lithium zinc germanate in Pmn21 was studied in r²SCAN, where its calculated band-gap energy equals 3.8 eV.
sodium hexachloroniobate in P312 was studied in HSE, where its calculated band-gap energy equals 3.4 eV.
Within HSE, NO3I in P21 is found to have a calculated band-gap energy of 2.9 eV.
Within DD-r²SCANH, rock-salt sodium fluoride is found to have a calculated band-gap energy of 13.0 eV. Experiment gives it a band gap of 11.5 eV.
Ni3O2(BO3) in P2/m was studied in r²SCAN, where its calculated band-gap energy equals 0.0 eV.
Within rev-vdW-DF2, TlSc2AsSe2 in P-3m1 is found to have a calculated band-gap energy of 0.0 eV.
La3O3TeI in P4/nmm was studied in HSE, where its calculated band-gap energy equals 2.9 eV.
Within GGA-PBE, NbCa2N3 in C2/m is found to have a calculated band-gap energy of 0.7 eV.
MnLi4O4F in I-4 was studied in HSE, where its calculated band-gap energy equals 3.7 eV.
MgSrAsF in P4/nmm was studied in DD-r²SCANH with spin-orbit coupling, where its calculated band-gap energy equals 2.7 eV.
HfAsPS2 in P3m1 was studied in HSE, where its calculated band-gap energy equals 0.3 eV.
SnHg2Se4 in I-4 was studied in HSEsol, where its calculated band-gap energy equals 1.0 eV.
CsAuHg in I-42m was studied in HSE, where its calculated band-gap energy equals 0.0 eV.
AlLi8As in P63mc was studied in GGA-PBE, where its calculated band-gap energy equals 0.0 eV.
Within GGA-PBE, Ca5As2Te in I4/mcm is found to have a calculated band-gap energy of 0.0 eV.
Within r²SCAN, LuAsOBr in P-3m1 is found to have a calculated band-gap energy of 1.8 eV.
Within GW (G0W0 from r²SCAN), MoTa2SnS6 in P6322 (start: r²SCAN) is found to have a calculated band-gap energy of 0.9 eV.
Within PBE0, potassium hexafluorotantalate in R-3 is found to have a calculated band-gap energy of 9.3 eV.
Within r²SCANh, CdCaO2 in P63/mmc is found to have a calculated band-gap energy of 2.8 eV. In experiments on Cd0.5Ca0.5O (alloy, Fm-3m), the optical gap is 2.83 eV.
Within HSE, AcSI in P21/c is found to have a calculated band-gap energy of 3.8 eV.
K2C3O7 in C2 was studied in r²SCAN, where its calculated band-gap energy equals 5.8 eV.
V2CsNSe2 in P4/mmm was studied in r²SCAN+rVV10, where its calculated band-gap energy equals 0.0 eV.
Cd2Ni3O5 in R-3m was studied in r²SCAN+U, where its calculated band-gap energy equals 1.0 eV.
LiRbSe in P4/nmm was studied in HSE, where its calculated band-gap energy equals 3.4 eV.
Within r²SCAN, NbCrBa2O6 in R3m is found to have a calculated band-gap energy of 1.6 eV.
Tc2VO8 in C2/m was studied in r²SCAN+rVV10, where its calculated band-gap energy equals 0.1 eV.
BaB2S4 in Cc was studied in HSE, where its calculated band-gap energy equals 3.7 eV.
strontium disilicide in Pmmn was studied in r²SCAN, where its calculated band-gap energy equals 0.0 eV. Experimentally, SrSi2 (P4132) has a band gap of 0.04 eV (infrared optical conductivity).
copper strontium tin selenide in Ama2 was studied in r²SCAN+rVV10, where its calculated band-gap energy equals 0.7 eV.
Within r²SCANh, α-cadmium sulfate is found to have a calculated band-gap energy of 5.0 eV.
Within HSE, Au2LuLiCl6 in P-1 is found to have a calculated band-gap energy of 3.5 eV.
B2 cesium auride was studied in r²SCAN, where its calculated band-gap energy equals 1.3 eV. In the lab, it shows an optical gap of 2.5 eV (strong excitonic absorption threshold, weaker absorption at lower energies, optical absorption).